Simulation summary

GW (G0W0 from r²SCAN) predicts that trigonal Mg₃Nb₆O₁₁ (P3̄m1) has a computed largest gap near EF of 1.175 eV and a computed energy separation between the highest filled and lowest empty states of 1.175 eV. In experiments on H2CdO2 (P-3m1), the band gap is 4.45 eV (nanostructure, 40 nm, optical absorption). r²SCAN+D3(BJ)-ATM gives Zn substituting for Cd in H2CdO2 (Cm) (1 in 6) a computed largest gap near EF of 2.381 eV and a computed energy separation between the highest filled and lowest empty states of 2.381 eV. LDA predicts that neutral Hg on the Mg site (Hg_Mg) in tetragonal ordered Mg₀.₅Hg₀.₅Se (I4̄2d) (32-atom supercell) has a computed largest gap near EF of 0.384 eV and a computed energy separation between the highest filled and lowest empty states of 0.384 eV. GW (G0W0 from HSE06) predicts that orthorhombic MgScInS₄ (Imma) has a computed largest gap near EF of 2.089 eV and a computed energy separation between the highest filled and lowest empty states of 2.089 eV. HSE06 gives neutral Te on the Fe site (Te_Fe) in cubic TiFeTe (F4̄3m) (48-atom supercell) a computed largest gap near EF of 0.943 eV and a computed energy separation between the highest filled and lowest empty states of 0.943 eV. HSE06 predicts that TaNbO5 (C2) has a computed largest gap near EF of 4.316 eV and a computed energy separation between the highest filled and lowest empty states of 4.316 eV. In experiments on undoped LaNbO4 (monoclinic fergusonite, C2/c), the band gap is 4.35 eV (powder, UV-vis diffuse reflectance). PBEsol predicts that substitutional Au on the Nb site (Au_Nb) in fergusonite LaNbO₄ (site fraction 1/4) (remark: doubtful) has a computed largest gap near EF of 1.504 eV and a computed energy separation between the highest filled and lowest empty states of 1.504 eV. M05-2X gives hexagonal HCoOCl (P6₃mc) a computed largest gap near EF of 7.963 eV, a computed energy separation between the highest filled and lowest empty states of 7.963 eV and a maximum spin magnetic moment on a single atom of 2.792 μ_B. B3LYP gives orthorhombic Cs₂Li₂ZrSe₄ (C222) a computed largest gap near EF of 3.863 eV and a computed energy separation between the highest filled and lowest empty states of 3.863 eV. PBEsol0 predicts that substitutional Mg on the Cd site (Mg_Cd) in monoclinic Na₂CdGe₂S₆ (Cc) (site fraction 1/4) has a computed largest gap near EF of 4.102 eV and a computed energy separation between the highest filled and lowest empty states of 4.102 eV. PBEsol0 gives GeSi13 (R3) a computed largest gap near EF of 1.668 eV and a computed energy separation between the highest filled and lowest empty states of 1.668 eV. As measured, undoped BiPO4 (P21/c) has a band gap of 3.87 eV (powder, diffuse reflectance). PBE0 gives Si substituting for P in monazite-type BiPO4 (P21/c) (1 in 4) a computed largest gap near EF of 4.060 eV, a computed energy separation between the highest filled and lowest empty states of 1.676 eV, a net spin magnetisation per cell of 1 μ_B and a maximum spin magnetic moment on a single atom of 0.526 μ_B. HISS predicts that neutral Tl on the Y site (Tl_Y) in rhombohedral NaYTl₂Cl₆ (R3̄) (40-atom supercell) has a computed largest gap near EF of 4.003 eV and a computed energy separation between the highest filled and lowest empty states of 4.003 eV. r²SCAN+D4 gives a neutral Ga monovacancy (V_Ga) (next to 1 As and 3 P) in triclinic ordered In₀.₇₅Ga₀.₂₅P₀.₃₇₅As₀.₆₂₅ (P1) (32-atom supercell) a computed largest gap near EF of 0.578 eV and a computed energy separation between the highest filled and lowest empty states of 0.000 eV. AM05 gives substitutional S on the Te site (S_Te) (next to 2 Cd and 2 Mg) in orthorhombic ordered Mg₀.₂₅Cd₀.₇₅Te (Amm2) (site fraction 1/16) a computed largest gap near EF of 0.969 eV and a computed energy separation between the highest filled and lowest empty states of 0.969 eV. HSE06 predicts that Chevrel phase CeMo₆Se₈ has a computed largest gap near EF of 0.521 eV and a computed energy separation between the highest filled and lowest empty states of 0.521 eV. HSE06 gives As substituting for S (next to 1 Ca and 5 Sr) in Sr3CaS4 (Cmmm) (1 in 16) a computed largest gap near EF of 1.485 eV, a computed energy separation between the highest filled and lowest empty states of 1.077 eV, a net spin magnetisation per cell of 1 μ_B and a maximum spin magnetic moment on a single atom of 0.591 μ_B. OFR2 predicts that substitutional vanadium on the Ti site in tetragonal PbTiO₃ (P4mm) (dopant: V, 25%) (remark: doubtful: it relaxed to a cell whose proportions differ from the given one's by over 8%) has a computed largest gap near EF of 0.918 eV and a computed energy separation between the highest filled and lowest empty states of 0.918 eV. In experiments on undoped SrCu2O2 (I41/amd), the band gap is 3.3 eV. PBE0 predicts that substitutional Rh on the Cu site (Rh_Cu) in tetragonal SrCu₂O₂ (I4₁/amd) (site fraction 1/12) (remark: doubtful) has a computed largest gap near EF of 1.856 eV, a computed energy separation between the highest filled and lowest empty states of 1.856 eV, a net spin magnetisation per cell of 2 μ_B and a maximum spin magnetic moment on a single atom of 1.102 μ_B. HSE06 gives a neutral Cd vacancy (site 1 of 4) in Cd2ZnSSe2 (Pm) (48-atom cell) a computed largest gap near EF of 1.365 eV, a computed energy separation between the highest filled and lowest empty states of 0.056 eV, a net spin magnetisation per cell of 1.998 μ_B and a maximum spin magnetic moment on a single atom of 0.325 μ_B. LDA predicts that substitutional Si on the Al site (Si_Al) (site 3 of 3) in tetragonal In₂Al₅Sb₇ (I4̄m2) (site fraction 1/10) has a computed largest gap near EF of 0.331 eV and a computed energy separation between the highest filled and lowest empty states of 0.000 eV. HSE06 gives In5AlP4Sb2 (P1) a computed largest gap near EF of 0.492 eV and a computed energy separation between the highest filled and lowest empty states of 0.492 eV. PBE0-1/3 predicts that Cl substituting for O (6-fold site) in Fr3MnO4 (Imm2) (1 in 16) (remark: doubtful: the cell isn't fully relaxed) has a computed largest gap near EF of 4.827 eV, a computed energy separation between the highest filled and lowest empty states of 4.827 eV, a net spin magnetisation per cell of 9 μ_B and a maximum spin magnetic moment on a single atom of 2.471 μ_B. In experiments on undoped CuWO4 (P-1), the band gap is 2.3 eV. HSEsol predicts that Cr substituting for W in triclinic CuWO4 (P-1) (1 in 4) (remark: not the ground state) has a computed largest gap near EF of 2.232 eV, a computed energy separation between the highest filled and lowest empty states of 2.232 eV, a net spin magnetisation per cell of 4 μ_B and a maximum spin magnetic moment on a single atom of 0.770 μ_B.